formula & symmetry & system & experiment & method & result \\
\hline
stannite Cu2CdSiTe4 & I-42m & -1.2% biaxial strain in the (110) plane & - & HSE06 & theoretical smallest direct gap 1.288 eV; hole mass (harmonic mean over directions) 0.230 m_e; energy relative to the unstrained cell 2.517 meV/atom; mean in-plane stress, positive in tension -1.154 GPa \\
triclinic C14H12O8S4 & P-1 & +0.5% uniaxial deformation along [001] & - & HSE06+D3(BJ) & theoretical smallest direct gap 1.601 eV; hole mass (harmonic mean over directions) 2.166 m_e \\
tetragonal Ga5PAs2Sb2 & I-4m2 & - & - & r2SCAN & theoretical smallest direct gap 0.450 eV \\
Br & C2/m & at 2 GPa & - & HISS & theoretical smallest direct gap 1.591 eV \\
monoclinic PbSe3 & P21/m & - & - & HSE06 & theoretical smallest direct gap 0.528 eV \\
InGaF6 & R-3 & - & - & DD-r2SCANH & theoretical smallest direct gap 10.25 eV \\
Pb3Te2Br2 & C2/m & - & - & GLLB-SC & theoretical smallest direct gap 2.069 eV \\
K3Ag2AuAs2 & C2/m & -1.2% biaxial strain in the (001) plane & - & HSEsol & theoretical smallest direct gap 1.388 eV \\
tetragonal ScZn2LiO4 & I-42m & constrained to the LiZn2GaO4 lattice & - & r2SCAN0 & theoretical smallest direct gap 5.764 eV \\
triclinic C6H12S2 & P-1 & - & - & HSEsol & theoretical smallest direct gap 3.387 eV \\
monoclinic SbS2 & C2/m & - & - & r2SCAN+D3(BJ) & theoretical smallest direct gap 1.269 eV \\
CuAu-ordered InCuS2 & P-4m2 & - & InCuS2 (chalcopyrite, I-42d): band gap 1.5 eV & r2SCAN0 & theoretical smallest direct gap 2.118 eV; median energy of the optical transitions 7.088 eV \\
trigonal Al3P2As & P3m1 & - & - & PBEsol & theoretical smallest direct gap 2.348 eV \\
monoclinic Y5CsS8 & C2/m & - & - & HSE06 & theoretical smallest direct gap 3.280 eV \\
Cu4Ca2SiGeS8 & Amm2 & - & - & HSE06 & theoretical smallest direct gap 2.655 eV \\
PbHfS3 & R-3 & - & - & PBEsol & theoretical smallest direct gap 1.692 eV \\
tetragonal ScAgSe2 & P42/m & - & - & HSE06 & theoretical smallest direct gap 3.388 eV; shear modulus (Hill average) 3.34 GPa; Young's modulus (Hill average) 8.72 GPa; elastic constant C11 12.07 GPa; elastic constant C12 2.38 GPa; elastic constant C13 0.58 GPa \\
monoclinic Al2SrO4 & P21 & (100) plane strained biaxially by -0.5% & unstrained Al2SrO4 (P21): band gap 6.5 eV & HSE06 & theoretical smallest direct gap 6.070 eV \\
monoclinic La2SiO5 & C2/c & (001) plane strained biaxially by -1.5% & - & AM05 & theoretical smallest direct gap 4.187 eV \\
C4H10N2O4 & P212121 & at 2 GPa & C4H10N2O4 (P212121) at ambient pressure: optical gap 5.1 eV (single crystal, UV-vis absorbance and diffuse reflectance edge) & DD-r2SCANH & theoretical smallest direct gap 9.083 eV \\
tetragonal Sn3ZnO4 & I4mm & - & - & DD-RSH-CAM & theoretical smallest direct gap 2.787 eV \\
orthorhombic BiSbO4 & Cmmm & - & - & HSE12s & theoretical smallest direct gap 3.217 eV \\
Al8C2S7O & Cm & -0.75% biaxial strain in the (010) plane & - & MS-PBEl & theoretical smallest direct gap 2.736 eV \\
thortveitite-type Sc2Ge2O7 & - & under 12 GPa pressure & - & mBJ & theoretical smallest direct gap 6.382 eV \\